Simulation summary

[HSE06 hybrid DFT] As3 Be2 Ge2 P1 in C2, No. 5: cell volume per atom = 19.1 Å³/atom
[r2SCAN meta-GGA] Ta7Cr6 in R-3m: formation energy = 0.08 eV/atom
[r2SCAN meta-GGA] BiGaO3 in Pcca: calculated direct band gap = 2.47 eV
[r2SCAN meta-GGA] Os1 Ti5 in Cmmm, No. 65: shear modulus = 70 GPa, elastic modulus (E) = 182 GPa
[HSE06 hybrid DFT] N3 Ta1 Zn2 in Cmc21, No. 36: calculated direct band gap = 0.67 eV, calculated band gap in the presence of spin-orbit coupling = 0.00 eV, D_calc = 7.03 g/cm3, decomposition energy (negative if stable) = 233 meV atom⁻¹; vs observed: N3 Ta1 Zn2 (alloy, P63mc): band gap 2.4 eV (film, UV-Vis absorption)
[HSE06 hybrid DFT] P11 Tl3 in Cm, No. 8 (remark: relaxed again to a c axis 17% longer than its try's): HSE06 maximum zone-center phonon frequency without the non-analytical term correction = 494 cm-1, Raman shift of the strongest line from 150 to 450 cm⁻¹ calculated with HSE06 = 398 cm-1
[r²SCAN+rVV10] As4 Be1 Cd1 Ge2 in I-4, No. 82: a-axis lattice thermal conductivity at 300 K (r2SCAN, phonon BTE) = 15.31 W m⁻¹ K⁻¹, lattice thermal conductivity along the b axis at 300 K (BTE, r2SCAN) = 15.31 W m⁻¹ K⁻¹, lattice thermal conductivity along [001] at 300 K obtained by solving the BTE with r2SCAN force constants = 12.14 W m⁻¹ K⁻¹, thermal-conductivity-weighted median phonon mean free path at 300 K from r2SCAN BTE calculations = 279.2 nm, isotopically pure average lattice thermal conductivity at 300 K (r2SCAN, BTE) = 14.77 W m⁻¹ K⁻¹, proportion of heat-carrying phonon scattering due to four-phonon interactions in an r2SCAN BTE calculation at 300 K = 11.8 %
[HSE06 hybrid DFT] NaSbTe2 in R-3m: calculated VBM–CBM gap = 1.15 eV; vs observed: NaSbTe2 (alloy, Fm-3m): band gap 0.47 eV
[r2SCAN meta-GGA] As2 Mn1 Ti1 in P-3m1, No. 164: calculated VBM–CBM gap = 0.00 eV
[derived from AMSET without the carriers' screening of phonons (r²SCAN's bands fitted to HSE06's, with spin-orbit coupling), and from the phonons' Boltzmann equation (r²SCAN)] CsGaS2-mC16: ZT_max (n-type, T = 600 K, κph scaled from 300 K) = 0.214
[Boltzmann equation in r²SCAN] Al2 As1 Cu1 Se2 in I-4m2, No. 119: fraction of the phonon thermal conductivity carried by interband tunneling at 300 K (r2SCAN BTE) = 1.05 %, ratio of κL in the most conductive direction to that in the least conductive at 300 K (Boltzmann transport, r²SCAN) = 2.10, lattice contribution to the thermal conductivity along the least conducting axis at 300 K, calculated by solving the BTE with the r²SCAN functional = 4.75 W m⁻¹ K⁻¹, average phonon linewidth-to-frequency ratio at 300 K from the Boltzmann transport equation with r2SCAN = 1.37 %, avg. lattice thermal conductivity (LTC) at 300 K with the r2SCAN meta-GGA = 8.24 W m⁻¹ K⁻¹
[r²SCAN+rVV10] Cu2 S3 Se1 Si1 Zn1 in P1, No. 1: total magnetic moment per atom = 0.00 μB per atom
[r²SCAN+rVV10] K3 O4 V1 in I-42m, No. 121: formation energy = -2.34 eV/atom
[r²SCAN+rVV10] sulvanite Cu3NbTe4: shear modulus = 25 GPa, elastic modulus (E) = 62 GPa
[r2SCAN meta-GGA] LiGeSbTe3 in P3m1: r2SCAN electron-phonon coupling constant λ at a doping of 0.1 holes per atom = 0.69, logarithmic average phonon frequency ω_log at 0.1 holes per atom in r2SCAN = 7.3 meV, Tc (anisotropic, r2SCAN, 0.1 holes/atom) = 2.7 K, r2SCAN Tc for p-type doping of 0.1 holes per atom = 2.6 K
[r²SCAN+rVV10] N1 Sr2 in R-3m, No. 166: total magnetic moment per atom = 0.00 μB per atom
[r2SCAN meta-GGA] NiPtSi2 in Pmc21: total magnetic moment per atom = 0.00 μB per atom
[r2SCAN meta-GGA] H1 Na1 S1 in P21/m, No. 11: bulk elastic modulus = 23 GPa
[AMSET without the carriers' screening of phonons (r²SCAN's bands fitted to HSE06's, with spin-orbit coupling)] ZrOTe in P4/nmm: μh (AMSET, 600 K) = 31 cm²/(V s), maximum p-type power factor at 600 K from AMSET = 18.6 μW/(cm K²), Seebeck coefficient calculated with AMSET at 600 K and a hole concentration of 10¹⁹ cm⁻³ = 338 μV/K, ZT_max (p-type, T = 600 K, κph assumed) = 0.49, μh (AMSET, 600 K, second-best axis) = 40 cm²/(V s), Fröhlich scattering rate for holes in the pristine material at 600 K = 99.1 per ps
[r2SCAN meta-GGA] La1 O7 Rb1 Ta2 in P4/mmm, No. 123: shear modulus = 32 GPa, elastic modulus (E) = 85 GPa
[PBEsol, at 300 K with vibrations] Co1 Ni1 Si4 in R-3m, No. 166: PBEsol volume at 300 K including vibrational effects = 12.78 Å³/atom
[r²SCAN's bands fitted to HSE06's (with spin-orbit coupling)] Ag1 Cd2 Ga1 Te4 in I-42m, No. 121: Eg used (HSE06+SOC) = 1.31 eV
[r²SCAN+U] Ca2 Ni1 O6 Te1 in P21/c, No. 14: cell volume per atom = 11.6 Å³/atom
[r2SCAN meta-GGA] Mg3MoN4 in Pmn21: bulk elastic modulus = 128 GPa
[r2SCAN meta-GGA] Al1 C3 Hf4 in P63/mmc, No. 194: intrinsic resistivity at 300 K = 19.9 uOhm cm
[r2SCAN meta-GGA] Ag1 Mg1 Zr1 in P4/nmm, No. 129: formation energy = -0.14 eV/atom
[HSE06 hybrid DFT] Ni1 O1 in Fm-3m, No. 225: calculated VBM–CBM gap = 4.58 eV; vs observed: band gap 3.8 eV (rocksalt, reflectance)
[r2SCAN meta-GGA] (111) Hg1 S1 Y3 surface in Pnma, No. 62: surface energy γ = 1.12 J/m^2
[r²SCAN, from the Fermi surface] Sr2Zn3Ge in Cm: average plasma frequency = 3.35 eV
[r²SCAN+rVV10] Cd1 Cs1 Gd1 Te3 in Cmcm, No. 63: D_calc = 5.83 g/cm3, decomposition energy (negative if stable) = -24 meV atom⁻¹, atomisation energy per atom = 3.61 eV/atom; vs observed: density 5.829 g/cm³ (orthorhombic, X-ray density)
[r2SCAN meta-GGA] C2 In1 Na1 O6 in R-3, No. 148: high-frequency dielectric constant ε∞ = 2.76, lowest optical phonon frequency ω_opt(Γ) = 143 cm-1, top of the phonon spectrum at Γ with the LO–TO correction applied = 1574 cm-1, mean wavenumber of the polar vibrational modes = 186 cm-1
[HSE06 hybrid DFT] Hg2CdS3 in Cc: calculated direct band gap = 0.95 eV, calculated band gap in the presence of spin-orbit coupling = 0.94 eV